## iron palladium (#166), under biaxial strain of -2% in the (10-10) plane
LDA results
density of states within about 0.2 eV of the Fermi level: 0.812 states/eV per atom
mean Fermi velocity: 3.990 10⁵ m/s
spin polarisation near the Fermi level: -65.70 %
largest spin moment on one atom: 2.762 μB
energy relative to the unstrained cell: 12.09 meV/atom
mean in-plane stress, positive in tension: -7.614 GPa
experiment: unstrained FePd (P4/mmm): ordered moment = 3.01 μB (for Fe, extrapolated from room temperature to 0 K, by neutron diffraction)

## intermetallic MgIn3 (#221)
r2SCAN results
density of states within about 0.2 eV of the Fermi level: 0.354 states/eV per atom
mean Fermi velocity: 13.44 10⁵ m/s

## intermetallic Ce3Ga (#221)
r2SCAN results
density of states within about 0.2 eV of the Fermi level: 1.779 states/eV per atom
mean Fermi velocity: 2.012 10⁵ m/s
spin polarisation near the Fermi level: 34.29 %
largest spin moment on one atom: 0.914 μB

## cadmium tin nitride (#156), at p = 3 GPa
PBEsol results
density of states within about 0.2 eV of the Fermi level: 0.170 states/eV per atom
mean Fermi velocity: 1.869 10⁵ m/s

## TiMoSi (titanium molybdenum silicide) (#216)
WC results
density of states within about 0.2 eV of the Fermi level: 0.861 states/eV per atom
mean Fermi velocity: 2.237 10⁵ m/s

## intermetallic ThIrZn (#189)
LDA results
density of states within about 0.2 eV of the Fermi level: 0.675 states/eV per atom

## intermetallic Ag3CuNi2Sn2 (#115), uniaxial [100] strain of +1.6%
r2SCAN results
density of states within about 0.2 eV of the Fermi level: 0.421 states/eV per atom

## intermetallic NaZn2Mg2 (#139)
optB88-vdW results
density of states within about 0.2 eV of the Fermi level: 0.387 states/eV per atom

## NbSnSe4 (niobium tin selenide), 2D sheet
PBE results
remark: doubtful
density of states within about 0.2 eV of the Fermi level: 0.442 states/eV per atom

## TaNbS5 (tantalum niobium sulfide) (#38), at p = 6 GPa
r2SCAN results
density of states within about 0.2 eV of the Fermi level: 0.512 states/eV per atom

## titanium (#225)
TPSS results
density of states within about 0.2 eV of the Fermi level: 1.585 states/eV per atom
mean Fermi velocity: 3.589 10⁵ m/s

## intermetallic HfPb (#221)
LDA (VWN) results
density of states within about 0.2 eV of the Fermi level: 1.253 states/eV per atom
mean Fermi velocity: 3.412 10⁵ m/s